Simulation summary

rhombohedral PdAl (R-3m, No. 166), cell parameters taken from AuAl / DFT (PBEsol) / density of states within about 0.2 eV of the Fermi level 0.369 states/eV per atom / mean Fermi velocity 8.183 10⁵ m/s / shear modulus (Hill average) 28.49 GPa / Young's modulus (Hill average) 75.94 GPa / elastic constant C11 90.39 GPa / elastic constant C12 49.38 GPa
orthorhombic Ta2Nb3C2N3 (Amm2, No. 38), (001)-plane biaxial strain: -1% / DFT (PBE) / density of states within about 0.2 eV of the Fermi level 0.491 states/eV per atom / energy relative to the unstrained cell 5.141 meV/atom / mean in-plane stress, positive in tension -7.077 GPa
cubic RuNi (Pm-3m, No. 221) / revTPSS / density of states within about 0.2 eV of the Fermi level 1.153 states/eV per atom / mean Fermi velocity 4.258 10⁵ m/s
orthorhombic In2AuGaP4 (Pmm2, No. 25), (100)-plane biaxial strain: +1.2% / DFT (PBEsol) / density of states within about 0.2 eV of the Fermi level 0.375 states/eV per atom / energy relative to the unstrained cell 2.747 meV/atom / mean in-plane stress, positive in tension 1.610 GPa
SrRuO3 (I4/mcm), -0.8% biaxial strain in the (001) plane / DFT (PBEsol) / density of states within about 0.2 eV of the Fermi level 0.527 states/eV per atom / spin polarisation near the Fermi level -18.60 % / largest spin moment on one atom 0.859 μB / energy relative to the unstrained cell 1.641 meV/atom / mean in-plane stress, positive in tension -2.523 GPa; vs expt.: unstrained SrRuO3 (Pnma): ordered moment 1.4 μB (for Ru, neutron powder diffraction)
trigonal Mn2Sb2O5 (P-3m1, No. 164), at p = 4.5 GPa / rev-vdW-DF2 (remark: doubtful: the average over energy may be far from the value at the Fermi level itself, and can even change the other way) / density of states within about 0.2 eV of the Fermi level 0.148 states/eV per atom / spin polarisation near the Fermi level 51.34 %
Sc2ZnPb (P4/mmm), +4.5% uniaxial strain along [100] / TPSS / density of states within about 0.2 eV of the Fermi level 0.676 states/eV per atom / mean Fermi velocity 3.052 10⁵ m/s
rhombohedral ordered In0.5Al0.5As0.5Sb0.5 (R3m, No. 160), cell parameters taken from InGaAsSb / DFT (PBE) (remark: doubtful) / density of states within about 0.2 eV of the Fermi level 0.041 states/eV per atom
trigonal Au2AgIn (P3m1, No. 156) / DFT (PBE) / density of states within about 0.2 eV of the Fermi level 0.241 states/eV per atom / mean Fermi velocity 10.52 10⁵ m/s
Si5C3Ge2 (Imm2), at 1.5 GPa / DFT (PBE) / density of states within about 0.2 eV of the Fermi level 0.177 states/eV per atom
tetragonal LiSc (P4mm, No. 99) / DFT (PBEsol) / density of states within about 0.2 eV of the Fermi level 1.185 states/eV per atom / energy relative to the P4/nmm order with 17% unlike pairs 56.35 meV/atom
trigonal ordered InAs0.25Sb0.75 (P3m1, No. 156), cell parameters taken from Ga4AsSb3 / DFT (PBE) / density of states within about 0.2 eV of the Fermi level 0.028 states/eV per atom